alpha-GeTe (space group R3m), +1% equibiaxial strain in (0001) | MACE-MPA-0 (machine-learned potential) | average volume per atom 28.8 Å³ per atom; vs experiment: unstrained GeTe (Fm-3m): volume 26.81 Å³/atom (diffraction)
AsB3N2 (space group I-4m2) | PET-OMAD-S (machine-learned potential) | B0 248 GPa
AuCu3-type In3Y (space group Pm-3m) | r²SCAN | density of states N(E) averaged over approximately EF ± 0.2 eV 0.420 states/eV per atom | mean Fermi speed 7.553 10⁵ m/s
LaZn (space group Pm-3m) | PBEsol | density of states N(E) averaged over approximately EF ± 0.2 eV 0.993 states/eV per atom | mean Fermi speed 4.281 10⁵ m/s | Hill shear modulus 27.02 GPa | Young's modulus (Voigt–Reuss–Hill average) 69.15 GPa | elastic constant C11 72.82 GPa | elastic constant C12 42.01 GPa
half-Heusler GeNiZr | PBE | computed electronic band gap 0.70 eV
rock-salt BrRb (space group Fm-3m), P = 3 GPa | PBEsol | Hill shear modulus 8.43 GPa | Young's modulus (Voigt–Reuss–Hill average) 23.01 GPa | elastic constant C11 70.10 GPa | elastic constant C12 7.28 GPa | elastic constant C44 1.96 GPa; vs experiment: BrRb (Fm-3m) at ambient pressure: shear modulus 6.5 GPa (298 K, Hill average of single-crystal elastic constants, ultrasonic); BrRb (NaCl structure, Fm-3m) at ambient pressure: Young's modulus 16.71 GPa (polycrystal, 298 K, Voigt-Reuss-Hill average of single-crystal constants, from single-crystal elastic constants); BrRb (NaCl type, Fm-3m) at ambient pressure: C11 31.63 GPa (single crystal, 298 K), C44 3.84 GPa (single crystal, 298 K, adiabatic); BrRb (cubic, Fm-3m) at ambient pressure: C12 5 GPa (single crystal, 300 K)
Al3GaP4 (space group P-43m) | r²SCAN | computed electronic band gap 1.95 eV
clausthalite (PbSe), P = 2 GPa | SCAN | average volume per atom 28.1 Å³ per atom; vs experiment: PbSe (Fm-3m) at ambient pressure: volume 28.45 Å³/atom (120 K, diffraction)